[PBEsol] VTiSi2 (Pmmm) (remark: doubtful: it includes the strain energy of another functional's geometry): E_form = -0.48 eV per atom
[PBEsol] Nb4Cr4CN3 (Amm2): maximum distance from Nb to its first-shell neighbors = 2.281 angstrom
[PBEsol] In5GaAs2P4 (P1), -1% uniaxial strain along [010]: hole eff. mass (directional harmonic avg.) = 0.091 mₑ, energy relative to the unstrained structure = 0.720 meV per atom, uniaxial tensile stress (negative in compression) = -0.883 GPa
[WC] TaCo3 (R-3m), +4.5% uniaxial strain along [0001]: density of electronic states g(E) within roughly 0.4 eV on either side of the Fermi level = 1.196 states/eV per atom
[MACE-MPA-0 (machine-learned potential)] Ta8C3N5 (Pmm2), Pmm2 order with 46% unlike pairs (remark: without LO-TO splitting): maximum zone-center phonon frequency (no LO-TO splitting) = 690 1/cm
[PBEsol] GeSi3O8 (C2), +1.2% uniaxial strain along [010]: V/N = 15.0 Å^3/atom
[GW (G0W0@PBE)] cubic lead(II) titanate (Pm-3m): calculated VBM–CBM gap = 3.06 eV
[GFN1-xTB (tight binding)] ZrS2 (zirconium disulphide) (P2_1/c), +1.6% biaxial strain in the (010) plane: calculated lowest direct band-gap energy E_dir = 0.781 eV
[HSE06@PBE] Na2CdPbO4 (I-4m2), at 3 GPa: calculated VBM–CBM gap = 1.55 eV
[PBEsol] Pb6Se5Te (P-6m2): V/N = 36.0 Å^3/atom
[BLYP] KSbS2 (C2/c), +1.12% shear strain between [001] and [010]: calculated lowest direct band-gap energy E_dir = 1.708 eV; vs experiment: unstrained KSbS2 (C2/c): band gap 1.67 eV (polycrystal, 300 K, database entry flagged as not calculated)
[LDA] alpha-stannous selenide, -1.2% biaxial strain in the (100) plane: energy relative to the unstrained structure = 2.310 meV per atom, mean in-plane normal stress in the tension-positive convention = -1.236 GPa